formula; symmetry; system; lab value; method; average volume per atom [Å3/atom]
titanium nitride; -; biaxially strained by -3% in the (001) plane; unstrained TiN (Fm-3m): volume 9.49 Å³/atom (diffraction); PET-OMAD-S (machine-learned potential); 8.8
PbSi4CGe4; R3m; external pressure of 4 GPa; -; GFN1-xTB (tight binding); 20.0
ordered TiGe0.5Si1.5; Aem2; -; -; PET-OMAD-S (machine-learned potential); 14.4
ordered PbZr0.5Ti0.5O3; R3m; biaxially strained by +0.5% in the (0001) plane; -; DFT (r2SCAN); 13.6